Computed values

- molybdenum: LAK c<sub>44</sub> 94.68 GPa, Drude plasma energy ħω_p averaged over directions 8.106 eV, (ρλ)_avg over directions 6.878 10⁻¹⁶ Ω m², Poisson's ratio (Hill) 0.296, polycrystalline longitudinal elastic wave velocity v<sub>l</sub> 6.391 km/s, S-wave velocity of the polycrystalline material 3.442 km/s [measured: C44 110 GPa (bcc, single crystal, 298 K), plasma energy 5.78 eV (from infrared Drude fit, optical), Poisson's ratio 0.31 (polycrystal, 295 K), longitudinal speed of sound 6250 m/s (bcc), transverse speed of sound 3497 m/s (bcc, polycrystal); Mo (Im-3m): product of resistivity and mean free path 6.2 10⁻¹⁶ Ω m² (film, 295 K, by Fuchs' model, Fuchs-Sondheimer fit of resistivity against thickness)]
- Cd<sub>3</sub>ZnSe<sub>3</sub>Te (space group P3m1): PET-OMAD-S (machine-learned potential) c<sub>44</sub> 13.43 GPa, Poisson's ratio (Hill) 0.358, polycrystalline longitudinal elastic wave velocity v<sub>l</sub> 3.554 km/s, S-wave velocity of the polycrystalline material 1.671 km/s, elastic-constant Debye temperature T<sub>D</sub> 184.2 K
- fcc titanium: PBE c<sub>44</sub> 54.19 GPa, Poisson's ratio (Hill) 0.361, polycrystalline longitudinal elastic wave velocity v<sub>l</sub> 5.790 km/s, S-wave velocity of the polycrystalline material 2.702 km/s, elastic-constant Debye temperature T<sub>D</sub> 348.9 K [measured: Ti (P63/mmc): longitudinal speed of sound 6.1 km/s (isotropic), transverse speed of sound 3.11 km/s (polycrystal, 293 K), Debye temperature 430 K (approximate); Ti (alpha, hcp, P63/mmc): Poisson's ratio 0.33 (commercially pure)]
- cadmium lead phosphide (Cd<sub>2</sub>PbP<sub>2</sub>) (space group P-4m2): PET-MAD-S 1.6 (machine-learned potential) c<sub>44</sub> 5.78 GPa
- scandium gallium aluminum nitride (Sc<sub>2</sub>GaAlN<sub>4</sub>) (space group P4/mmm): PET-OMAD-S (machine-learned potential) c<sub>44</sub> 165.3 GPa, Poisson's ratio (Hill) 0.208, polycrystalline longitudinal elastic wave velocity v<sub>l</sub> 9.319 km/s, S-wave velocity of the polycrystalline material 5.658 km/s, elastic-constant Debye temperature T<sub>D</sub> 859.0 K
- intermetallic FePd<sub>2</sub>Ni<sub>3</sub> (space group P4mm): MACE-MPA-0 (machine-learned potential) c<sub>44</sub> 116.1 GPa, Poisson's ratio (Hill) 0.318, polycrystalline longitudinal elastic wave velocity v<sub>l</sub> 5.388 km/s, S-wave velocity of the polycrystalline material 2.785 km/s, elastic-constant Debye temperature T<sub>D</sub> 397.5 K
- intermetallic AgCu<sub>2</sub>Al (space group R-3m): PET-MAD-S 1.6 (machine-learned potential) c<sub>44</sub> 31.22 GPa
- GaAl<sub>6</sub>As<sub>6</sub>Sb (space group R3m): PET-OMat-S+D3(BJ) (machine-learned potential) c<sub>44</sub> 33.23 GPa